First-principles data

Crystal, Symmetry, Case, experiment, Functional, Remark, Result
GdCuCd(10-10) surface, No. 189, 12.8 Å film, -, HSE06, -, E_vac − EF 3.19 eV
Cs2TaSI5, No. 107, "S-site Br, 1 in 4", -, r2SCAN, -, substitution energy -0.21 eV
AgGaTe2, R3m, -, -, PBEsol, "doubtful: the average over energy may be far from the value at the Fermi level itself, and can even change the other way", D(E) averaged from about 0.4 eV below to about 0.4 eV above EF 0.270 states/eV per atom
Ti3TaC, C2/m, "B substituting for C, 1 in 6", -, PBEsol, -, D(E) averaged from about 0.4 eV below to about 0.4 eV above EF 1.006 states/eV per atom
titanium digermanide, No. 180, -, TiGe2 (Fddd): volume = 15.97 Å³/atom (diffraction), PET-MAD-S 1.6 (machine-learned potential), -, average volume per atom 15.8 Å3/atom
LiGaMn2O6, No. 146, "O-site N (site 1 of 2), 16.7% N", -, PBEsol+SOC, -, total magnetization of the cell 4.998 Bohr magnetons; maximum spin magnetic moment on a single atom 2.636 Bohr magnetons; largest magnitude of the atomic orbital moment μL 0.015 Bohr magnetons
SrGeV2O8, C2/m, "(110) surface, 9.2 Å film", -, r2SCAN, -, E_surf 0.90 J m⁻²
MoRuGe, No. 187, -, -, MACE-MPA-0 (machine-learned potential), -, E_form -0.16 eV/atom
Nb2Pd, P4/nmm, "Cu substituting for Pd, 1 in 8", -, HSE06, -, D(E) averaged from about 0.4 eV below to about 0.4 eV above EF 0.654 states/eV per atom
YPdGe2, C2/m, "Pt substituting for Pd, 1 in 8", -, r2SCAN, -, average of the 5 shortest interatomic distances from the doping site 2.527 Å
TaNb10(001) surface, No. 12, 14.1 Å film, -, r2SCAN+SOC, doubtful: it includes the strain energy of another functional's geometry, E_surf 2.44 J m⁻²
Sr8Ag, I4/mmm, "(001) surface, 8.8 Å film", -, HISS, -, calculated band gap 0.00 eV